## ordered TaMn₂Ge₀.₅Si₀.₅ in P4/mmm, on the lattice of V2Mn4GeSi
PBEsol+SOC results
computed band gap E_g: 0.00 eV

## δ-VPO₅
PBEsol results
ε(0): 11.5

## TiSe in Pnma, -2.4% biaxial strain in the (001) plane
r²SCAN results
electronic DOS in a window of about ±0.2 eV centered on the Fermi energy: 0.496 states/eV per atom
energy relative to the unstrained structure: 13.62 meV atom⁻¹
direction-averaged in-plane stress σ_ip (positive for tension): -5.070 GPa

## Sc₄CoPt₃ in Pmm2
r²SCAN results
remark: doubtful
largest local magnetic moment (spin contribution): 0.998 Bohr magnetons

## CrRuP in Pnma, at 2.5 GPa
PBEsol results
cell volume per atom: 12.6 Å3/atom

## C₂₀H₁₆Br₂ in P1̄, at 3 GPa
LDA results
computed band gap E_g: 2.99 eV

## Fe7Co2 in P-3m1
LDA results
magnetic moment: 2.18 Bohr magnetons per atom

## Mn₂Fe₃Co₂Pt in C2/m, +3.6% uniaxial strain along [001], other dimensions held
PBEsol results
electronic DOS in a window of about ±0.2 eV centered on the Fermi energy: 0.649 states/eV per atom
electron spin polarization in an energy window around E_F: 19.21 %
largest local magnetic moment (spin contribution): 3.044 Bohr magnetons
axial stress under uniaxial loading (tensile positive): 8.939 GPa

## Ge₂Sb₂Te₃S₂ in Cm, on the lattice of Sn2Sb2Te3S2
HSE06 results
computed band gap E_g: 0.20 eV

## ordered Mg₀.₅Zn₀.₅S₀.₅Se₀.₅ in R3m, +2% biaxial strain in the (10-10) plane, other dimensions held
PBEsol results
energy relative to the unstrained structure: 7.151 meV atom⁻¹
direction-averaged in-plane stress σ_ip (positive for tension): 2.575 GPa

## Ge₂HfSiO₈ in Pmmm, on the lattice of Ge2TiSiO8
DD-r²SCANH results
computed E_g^dir: 4.763 eV

## Na2Se5 in C2/m
HSE06 results
computed band gap E_g: 1.11 eV

## IrCoNi₂Si₈ in R3̄m, at 6 GPa
PBEsol results
computed band gap E_g: 0.00 eV

## Ca₂Au₄GaGe₃ in P4̄m2
MACE-MPA-0 (machine-learned potential) results
lowest zone-center optical phonon frequency (negative if imaginary): 29.62 cm⁻¹

## NaGaO2 in R-3m
r²SCAN results
cell volume per atom: 12.3 Å3/atom
measured: NaGaO2 (Pna21): volume 13.12 Å³/atom (diffraction)

## In₃BN₂P₂ in P3m1, at 3 GPa
HSE06 results
computed band gap E_g: 0.00 eV